Calculated properties

MgCrSiO4 (Imma), element: Si | PBEsol, harmonic | lowest optical phonon at Γ (negative if imaginary) by PBEsol: 145 cm⁻¹ | highest phonon at Γ without the LO shift by PBEsol: 878 cm⁻¹ | lowest phonon among the waves that double the cell (negative if imaginary) by PBEsol: 83 cm⁻¹ | most imaginary phonon (negative, or 0 if there is none) by PBEsol: 0 cm⁻¹ | top of the phonon spectrum by PBEsol: 950 cm⁻¹ | mean phonon frequency by PBEsol: 426 cm⁻¹
V4O7(OH) (Pm) | r2SCAN | net magnetic moment: 0.38 μB/atom
BHS (I-4) | r2SCAN | volume: 11.1 Å³/atom
Ni5Ga4 (P-31m) | r2SCAN | volume: 11.8 Å³/atom
CrB3 (R-3m) | PBE | net magnetic moment: 0.00 μB/atom
Na2GeTaO5F (Pc) | r2SCAN | net magnetic moment: 0.00 μB/atom
NaCrH4 (P21) | a study of an altermagnet's splitting in HSE06 (with r2SCAN's k-mesh correction) | mean altermagnetic splitting in HSE06: 0.072 eV
Fe2TiSi (Fm-3m) | HSE06 | computed least direct gap: 2.11 eV; vs experiment: Fe2TiSi (full Heusler L2_1, Fm-3m): band gap = 0.4 eV (film, 300 K, optical absorption)
KBaP (F-43m) | r2SCAN | net magnetic moment: 0.00 μB/atom
Ca2CoGaO5 (C2) | r2SCAN | volume: 11.8 Å³/atom
NaNiGe (I-42m) | r2SCAN | net magnetic moment: 0.00 μB/atom
ZnAlAsTe (Pmn21) | r2SCANh | formation energy: -0.59 eV/atom
Hg2AuTe2F (P21) | an optimally tuned hybrid with spin-orbit coupling | computed band gap: 2.14 eV
Zr3Cu4Si4 (Immm) | PBE | shear modulus: 84 GPa | Young's modulus: 212 GPa
NaAl(CO3)2 (P-31c) | r2SCAN | net magnetic moment: 0.00 μB/atom
Y3CrAl3Ge2 (P-62m) | PBE | formation energy: -0.60 eV/atom
GaVO4 (Imma) | HSE06 | computed band gap: 2.95 eV
LiTl2AlF6 (P4/mmm) | r2SCAN | formation energy: -2.94 eV/atom
CrRh (Pmma) | r2SCAN | volume: 13.5 Å³/atom
Mg2TaO3F3 (Cm) | r2SCAN | net magnetic moment: 0.00 μB/atom
pseudocubic CdIn2Se4 | HSE06 | computed band gap: 1.78 eV; vs experiment: band gap = 1.55 eV (α, indirect, photoconductivity)
monoclinic CuF2 | r2SCAN+rVV10 | volume: 11.3 Å³/atom; vs experiment: volume = 11.45 Å³/atom (diffraction)
Mn4Fe3ZnC2 (I4/mmm) | r2SCAN | formation energy: 0.04 eV/atom
Cr3Te2Se2 (C2/m) | PBE | net magnetic moment: 0.00 μB/atom